{"formula": "monoclinic Pd4AgAu2", "sg": "C2/c, no. 15", "xc": "DFT (r2SCAN)", "volume per atom [Å^3/atom]": 16.0}
{"formula": "tetragonal sodium lanthanum titanate", "sg": "P4/mmm, no. 123", "case": "(100) in-plane biaxial strain of -1%", "xc": "PET-OMAD-S (machine-learned potential)", "E_strained − E_unstrained [meV per atom]": 2.750, "average in-plane normal stress (+ tensile, − compressive) [GPa]": -3.903}
{"formula": "monoclinic Sc4CuO7", "sg": "C2/m, no. 12", "xc": "r2SCAN+rVV10", "volume per atom [Å^3/atom]": 10.9}
{"formula": "BaTiO3", "sg": "P63/mmc", "xc": "DFT (r2SCAN)", "volume per atom [Å^3/atom]": 14.7, "expt.": "BaTiO3 (R3m): volume = 12.84 Å³/atom (diffraction)"}
{"formula": "tetragonal TiTa4Fe5", "sg": "P4/mmm, no. 123", "case": "(001) in-plane biaxial strain of -2.4%", "xc": "DFT-PBEsol", "remark": "doubtful", "magnetic moment per atom [Bohr magnetons per atom]": 0.34}
{"formula": "monoclinic CoPdNi4", "sg": "C2/m, no. 12", "xc": "PET-OMat-S (machine-learned potential)", "min. optical phonon freq. at Γ (imag. as negative) [cm^-1]": 115.9}
{"formula": "trigonal KInBiH", "sg": "P3m1, no. 156", "xc": "DFT (r2SCAN)", "K0 [GPa]": 21}
{"formula": "trigonal ScAlSi2", "sg": "P-3m1, no. 164", "case": "with the lattice vectors of YAlSi2", "xc": "DFT-PBEsol", "second-order elastic constant C33 [GPa]": 73.37, "second-order elastic constant C44 [GPa]": 30.51, "Poisson's ratio (Voigt–Reuss–Hill average)": 0.297, "vL (polycrystal) [km/s]": 5.835, "S-wave velocity of the polycrystalline material [km/s]": 3.135, "Debye temperature derived from elastic moduli [K]": 389.4}
{"formula": "monoclinic Cd4HgS3Te2", "sg": "Cm, no. 8", "xc": "MACE-MPA-0 (machine-learned potential)", "remark": "without LO-TO splitting", "highest-frequency Γ mode without LO–TO splitting [cm^-1]": 252}
{"formula": "NaPrRuH6", "sg": "F-43m", "xc": "HSEsol", "magnetic moment per atom [Bohr magnetons per atom]": 0.22}
{"formula": "orthorhombic CaLu3Se4", "sg": "Cmmm, no. 65", "xc": "SevenNet-0 (machine-learned potential)", "K0 [GPa]": 74}
{"formula": "tetragonal Cs2TeO2F4", "sg": "I4/mmm, no. 139", "case": "2 GPa", "xc": "HSE06+BSE", "exciton binding energy (lowest direct state) [eV]": 2.853, "optical gap (lowest bright exciton) [eV]": 3.084}
{"formula": "SnInBiTe4", "case": "freestanding sheet", "xc": "DFT-PBEsol", "remark": "doubtful", "IP [eV]": 5.12}
{"formula": "orthorhombic MnFeNi2", "sg": "Pmmm, no. 47", "xc": "DFT (LDA)", "remark": "not the ground state", "magnetic moment per atom [Bohr magnetons per atom]": 1.16}
{"formula": "Ti6Sc2N", "sg": "P-3m1", "xc": "PET-OMAD-S (machine-learned potential)", "E_form [eV per atom]": -0.42}
{"formula": "chalcopyrite silver aluminum selenide", "xc": "DFT-PBEsol", "calculated bandgap energy [eV]": 1.08, "expt.": "band gap = 2.55 eV"}
{"formula": "tetragonal V4Mo3Fe", "sg": "P4/mmm, no. 123", "xc": "LAK", "remark": "doubtful", "magnetic moment per atom [Bohr magnetons per atom]": 0.05}
{"formula": "monoclinic FePd2Ni", "sg": "P2/m, no. 10", "xc": "r2SCAN+SOC", "magnetic moment per atom [Bohr magnetons per atom]": 1.14}
{"formula": "rhombohedral NaReF6", "sg": "R-3m, no. 166", "xc": "DFT-PBEsol", "magnetic moment per atom [Bohr magnetons per atom]": 0.25}
{"formula": "Fe", "sg": "Fm-3m", "xc": "rMS-RPBEl", "N(E) within ~0.2 eV of EF [states/eV per atom]": 1.032, "average band velocity magnitude at EF [10⁵ m/s]": 3.476, "spin polarization P close to the Fermi level [%]": -71.30}
{"formula": "Cd2Zn5Te7", "sg": "R3m", "case": "+0.5% biaxial strain in the (0001) plane", "xc": "DFT (r2SCAN)", "strain perpendicular to the (0001) plane [%]": -0.307}
{"formula": "tetragonal Cs2NbCl4I2", "sg": "I4/mmm, no. 139", "xc": "DFT (LDA)", "E_form [eV per atom]": -1.70}
{"formula": "rhombohedral Ba4Pd4Li3AgZn4", "sg": "R3m, no. 160", "xc": "DFT (r2SCAN)", "volume per atom [Å^3/atom]": 24.6}
{"formula": "fcc argon", "xc": "HSE06+BSE", "remark": "doubtful: the result may owe much to the strain of another method's geometry", "exciton binding energy (lowest direct state) [eV]": 2.458, "optical gap (lowest bright exciton) [eV]": 7.740, "refractive index at 589 nm including excitonic effects": 1.397, "expt.": "exciton binding energy = 2.36 eV (solid, depends on the exciton model applied), refractive index = 1.29 (solid, at 488 nm, 60 K)"}